First-principles data

AuSe in #12 / r2SCAN, corrected for spin-orbit coupling / energy of formation: -0.13 eV/atom; vs lab value: formation enthalpy = -9.008 kJ/mol
MnPS3 in #12 / r2SCAN / energy of formation: -0.67 eV/atom
D03-ordered Fe3Al / LAK / energy of formation: -0.07 eV/atom; vs lab value: formation enthalpy = -78 kJ/mol (assessed experimental data)
zabuyelite (Li2CO3) in #15 / revPBE / energy of formation: -1.81 eV/atom; vs lab value: formation enthalpy = -289.7 kcal/mol (298 K)
cubic double perovskite Ba2YbTaO6 / PBE0 / energy of formation: -3.25 eV/atom
ThOTe in #129 / PBE0 (remark: it relaxed far from the starting structure) / energy of formation: -2.85 eV/atom
B2 RuAl in Pm-3m / HSE06+D3 / energy of formation: -0.86 eV/atom; vs lab value: formation enthalpy = -124.1 kJ/mol (powder, direct synthesis calorimetry)
Td-WTe2 / revPBE+D3 / energy of formation: -0.08 eV/atom; vs lab value: formation enthalpy = -38 kJ/mol (single crystal, 298.15 K, fluorine combustion calorimetry)